According to HSE06, SrLu<sub>2</sub>O<sub>2</sub>F<sub>4</sub> [P2<sub>1</sub>/c, #14] has a calculated band gap of 6.5 eV.
According to DD-RSH-CAM with spin-orbit coupling, antiperovskite Sr3SbN [Pm-3m] has a calculated band gap of 1.0 eV. As measured, it has an optical gap of 1.15 eV (at an unstated temperature, by diffuse reflectance, on a powder).
According to r2SCAN, LaNiZn [P-62m] has a calculated band gap of 0.0 eV.
According to HSE06, Sr<sub>2</sub>Pt<sub>3</sub>O<sub>8</sub> [R-3m, #166] has a calculated band gap of 2.4 eV.
According to HSE06, CsAl2Cl7 [C2] has a calculated band gap of 6.7 eV.
At the PBE level, MnRh<sub>3</sub>As [P4/nmm, #129] shows a calculated band gap of 0.0 eV.
According to r2SCAN, Ti<sub>2</sub>FeIr<sub>4</sub>Zn [P4/mmm, #123] has a calculated band gap of 0.0 eV.
At the r2SCAN+rVV10 level, Ba2ZnS3 [Pnma] shows a calculated band gap of 2.3 eV. Experiment gives it a band gap of 3.18 eV (powder, optical absorption spectrum).
At the HSE06 level, BaMgSbF [P4/nmm, #129] shows a calculated band gap of 1.8 eV.
According to r2SCAN+rVV10, SrSO<sub>4</sub> [Pmn2<sub>1</sub>, #31] has a calculated band gap of 6.4 eV.
At the r2SCAN level, Mo<sub>9</sub>H<sub>11</sub> [R-3m, #166] shows a calculated band gap of 0.0 eV.
At the HSE06 level, Li<sub>2</sub>YScSe<sub>4</sub> [R-3m, #166] shows a calculated band gap of 2.2 eV.
According to r2SCAN+U, La<sub>2</sub>MnVO<sub>6</sub> [R-3, #148] has a calculated band gap of 0.7 eV.
According to HSE06, BaMgPb [P4/nmm] has a calculated band gap of 0.0 eV.
At the HSE06 level, DyBO<sub>3</sub> [Ama2, #40] (remark: 4f levels left out) shows a calculated band gap of 6.4 eV.
According to DD-r2SCANH with spin-orbit coupling, SrP<sub>2</sub>O<sub>6</sub> [Cc, #9] has a calculated band gap of 9.8 eV. When SrP2O6 (amorphous) is measured, the optical gap is 6.8 eV (metaphosphate glass, thin sample, edge at 180 nm, VUV transmission edge).
At the PBE level, BeMnO<sub>3</sub> [R-3c, #167] shows a calculated band gap of 0.8 eV.
According to r2SCAN, Li<sub>2</sub>Ga [Cmcm, #63] has a calculated band gap of 0.0 eV.
At the r2SCAN+U level, La2FeIrO6 [P21/c] shows a calculated band gap of 1.2 eV.
According to HSE06, Y3GaS6 [Cmc21] has a calculated band gap of 3.1 eV. Experiment gives it a band gap of 2.88 eV (powder, optical absorption edge).
At the DD-r2SCANH level, NaH2BS3O12 [P1] shows a calculated band gap of 11.2 eV.
According to r2SCAN, ScHf<sub>2</sub>B<sub>6</sub> [P6<sub>3</sub>/mmc, #194] has a calculated band gap of 0.0 eV.
At the r2SCAN+rVV10 level, TlMn3AlO8 [R-3m] shows a calculated band gap of 1.9 eV.
According to DD-r2SCANH with spin-orbit coupling, Li<sub>2</sub>CdAl<sub>2</sub>Te<sub>5</sub> [C2, #5] has a calculated band gap of 3.3 eV.